DFT results

At the HSE06 level, a neutral zirconium monovacancy (site 1 of 2) in tetragonal Pd₄Zr₃Sb₄ [#121] (33-atom simulation cell) shows a calculated widest gap near the Fermi level of 0.338 eV and a calculated gap between filled and empty levels of 0.000 eV.
According to HISS, a titanium dopant on a scandium site (site 1 of 3) in monoclinic ordered Sc₀.₃₇₅Ga₀.₁₂₅Al₀.₅N [#8] (1 out of 6) (remark: doubtful) has a calculated widest gap near the Fermi level of 2.922 eV.
According to evGW0@PBEsol, beta-aluminum titanate [#63] has a calculated widest gap near the Fermi level of 6.377 eV and a calculated gap between filled and empty levels of 6.377 eV.
At the HSE06 level, Hg substituting for Zn in Mg2ZnSSe2 [Cmc21] (1 in 8) shows a calculated widest gap near the Fermi level of 3.303 eV and a calculated gap between filled and empty levels of 3.303 eV.
At the HSE06 level, a lead dopant on a manganese site in orthorhombic LuMnO₃ (lutetium manganite) [#62] (25% Pb substitution) shows a calculated widest gap near the Fermi level of 1.231 eV, a calculated gap between filled and empty levels of 1.231 eV, a net spin moment of the cell of 11 μB and a largest spin moment on one atom of 3.449 μB. In the lab, undoped LuMnO3 (P63cm) shows a band gap of 1.1 eV (single crystal, onset of optical conductivity).
According to DD-r2SCANH, Se substituting for Si in CdSiP2 [I-42d] (1 in 8) has a calculated widest gap near the Fermi level of 1.045 eV and a calculated gap between filled and empty levels of 1.045 eV. In the lab, undoped CdSiP2 (I-42d) shows a band gap of 2.1 eV (single crystal).
At the HSE06 level, monoclinic IrCs₂F₂Br₄ [#12] (remark: doubtful) shows a calculated widest gap near the Fermi level of 1.699 eV.
According to HSE06, Ru substituting for Pb in galena (PbS) [Fm-3m] (1 in 16) (remark: doubtful) has a calculated widest gap near the Fermi level of 0.529 eV. Experiment gives undoped PbS (cubic, Fm-3m) a band gap of 0.41 eV (298 K).
According to HSE06+D3(BJ), a neutral sulfur monovacancy (3-fold site) in monoclinic Hg₂CdS₃ [#5] (24-atom simulation cell) has a calculated widest gap near the Fermi level of 2.372 eV and a calculated gap between filled and empty levels of 2.372 eV.
According to r2SCAN, RbK2H2F [I4/mmm] has a calculated widest gap near the Fermi level of 4.210 eV and a calculated gap between filled and empty levels of 4.210 eV.
According to HSE06, ilmenite-type magnesium metagermanate has a calculated widest gap near the Fermi level of 5.951 eV and a calculated gap between filled and empty levels of 5.951 eV. In the lab, MgGeO3 (Pbca) shows an optical gap of 5.68 eV (polycrystal, 295 K, diffuse reflectance).
At the v2-sregTM level, orthorhombic Cd₂PbTe₃ [#31] shows a calculated widest gap near the Fermi level of 1.353 eV and a calculated gap between filled and empty levels of 1.353 eV.
According to HISS, a strontium dopant on a barium site (site 2 of 2) in orthorhombic Bi₂Ba₂O₇ [#74] (1 out of 8) has a calculated widest gap near the Fermi level of 2.345 eV and a calculated gap between filled and empty levels of 2.345 eV.
According to HSE06, neutral helium at an interstitial site in trigonal Bi₂Pb₂S₃Po₂ [#164] (36-atom simulation cell) has a calculated widest gap near the Fermi level of 0.761 eV and a calculated gap between filled and empty levels of 0.761 eV.
At the LDA level, monoclinic Al₂MgBa₂As₄ [#12] shows a calculated widest gap near the Fermi level of 0.271 eV and a calculated gap between filled and empty levels of 0.271 eV.
According to r2SCAN, tetragonal Al₃AgAs₂Se₂ [#115] has a calculated widest gap near the Fermi level of 1.655 eV and a calculated gap between filled and empty levels of 1.655 eV.
According to HSE06, tetragonal In₂Sc₃Y₂N₇ [#107] has a calculated widest gap near the Fermi level of 1.234 eV and a calculated gap between filled and empty levels of 1.234 eV.
According to HSE06, O substituting for B (7-fold site) in alpha-B [R-3m] (1 in 48) has a calculated widest gap near the Fermi level of 0.736 eV, a calculated gap between filled and empty levels of 0.736 eV, a net spin moment of the cell of 1 μB and a largest spin moment on one atom of 0.219 μB. Experimentally, undoped B (β-rhombohedral, R-3m) has a band gap of 1.5 eV (approximate).
According to PBEsol, triclinic Ga₂CdSe₂Te₂ [#1] has a calculated widest gap near the Fermi level of 1.152 eV and a calculated gap between filled and empty levels of 1.152 eV.
According to HSE06, a neutral Li interstitial in Rb2ZnGe [Cmcm] (32-atom cell) (remark: doubtful: the moment doesn't fit the electron count, so bands are partly filled on this k-mesh) has a calculated widest gap near the Fermi level of 0.379 eV, a calculated gap between filled and empty levels of 0.000 eV, a net spin moment of the cell of 0.750 μB and a largest spin moment on one atom of 0.043 μB.
At the r2SCAN level, Si6Ge5Sn [P-4m2] shows a calculated widest gap near the Fermi level of 0.279 eV and a calculated gap between filled and empty levels of 0.279 eV.
According to HSE06, BaTiO3 [Amm2] has a calculated widest gap near the Fermi level of 3.853 eV and a calculated gap between filled and empty levels of 3.853 eV. As measured, BaTiO3 (perovskite, P4mm) has a band gap of 3.3 eV (approximate).
According to optPBE-vdW, Hg15BiO16 [Cm] has a calculated widest gap near the Fermi level of 0.573 eV and a calculated gap between filled and empty levels of 0.000 eV.
According to GW (G0W0@r2SCAN), tetragonal AuKH₃ [#139] has a calculated widest gap near the Fermi level of 1.857 eV and a calculated gap between filled and empty levels of 1.857 eV.